Calculated properties

When TiMoN2 (space group P63/mmc) is calculated with r2SCAN meta-GGA, the lattice parameter a is 2.862 Å and the lattice constant c is 11.11 Å.
When CaLa2Cu3 (space group P4/mmm) is calculated with r2SCAN meta-GGA, the lattice parameter a is 3.605 Å, the lattice constant c is 10.92 Å, the mass density is 5.951 g/cm^3, the mean nearest-neighbour distance is 3.110 Å and the shortest nearest-neighbor distance is 3.087 Å.
When Pt on the Al site (Pt(Al)) in beta-Mn-type Mo₃Al₂C (6.25% Pt doping) is calculated with r2SCAN meta-GGA (remark: doubtful: the cells may differ in a second way, such as a distortion that only some of them made, so their differences needn't come from the stated change), the lattice parameter a is 6.857 Å, the doped-site bond distance d_avg, averaged over the 12 nearest neighbours is 2.812 Å and the lattice volume change on a per-atom basis is 0.188 %.
We ran DFT (PBEsol) on a (001) film of Sr2SbBr (about 10 Å thick ({100} on the underlying cubic axes)) and found that its lattice parameter a is 6.473 Å, its mean nearest-neighbour distance is 3.226 Å and its z_max − z_min of the atomic positions is 7.063 Å.
When Mg₇Sn (space group I4/mmm, tetragonal) is calculated with r2SCAN meta-GGA, the lattice parameter a is 4.470 Å, the lattice constant c is 18.02 Å, the mass density is 2.664 g/cm^3, the mean nearest-neighbour distance is 3.157 Å and the shortest nearest-neighbor distance is 3.155 Å.
We ran r2SCAN meta-GGA on Ni₂AgSn₄ (space group C2/m, monoclinic) and found that its lattice parameter a is 7.347 Å, its unit-cell parameter b is 4.246 Å, its lattice constant c is 9.248 Å, its mass density is 8.357 g/cm^3, its mean nearest-neighbour distance is 2.637 Å and its mean Ag–neighbor distance (8 nearest neighbors) is 2.850 Å.
We ran r2SCAN meta-GGA on Zn on the Ag site (Zn(Ag)) in AgCu₃ (space group P4/mmm, tetragonal) (25% Zn doping) and found that its lattice parameter a is 2.663 Å, its lattice constant c is 14.33 Å, its doped-site bond distance d_avg, averaged over the 12 nearest neighbours is 2.668 Å and its lattice volume change on a per-atom basis is -1.839 %.
We ran r2SCAN meta-GGA on Te substituting for Sb (site 2 of 2) in La4PAsSb2 (space group P2/m) (1 in 8) and found that its lattice parameter a is 7.740 Å, its unit-cell parameter b is 4.470 Å, its lattice constant c is 7.808 Å, its doped-site bond distance d_avg, averaged over the 6 nearest neighbours is 3.277 Å and its lattice volume change on a per-atom basis is -0.283 %.
When Y₂HfN₃ (space group I4/mmm, tetragonal) is calculated with r2SCAN meta-GGA, the lattice parameter a is 3.370 Å and the lattice constant c is 14.23 Å.
We ran DFT (PBEsol) on CoNi2 (space group I4/mmm) and found that its lattice parameter a is 2.439 Å and its lattice constant c is 10.45 Å.
When KBiO₂ (space group C2/c, monoclinic) is calculated with r2SCAN meta-GGA, the lattice parameter a is 7.855 Å, the unit-cell parameter b is 7.960 Å and the lattice constant c is 5.967 Å. In experiments on KBiO2 (C2/c), a = 7.831, b = 7.909, c = 5.969 Å (single crystal, single-crystal diffraction, on the paper's own axes).
When Ag on the Cd site (Ag(Cd)) in CdGeN₂ (space group I4̄2d, tetragonal) (10% Ag doping) is calculated with r2SCAN meta-GGA, the lattice parameter a is 4.932 Å, the lattice constant c is 8.567 Å, the doped-site bond distance d_avg, averaged over the 4 nearest neighbours is 2.271 Å and the lattice volume change on a per-atom basis is -0.207 %.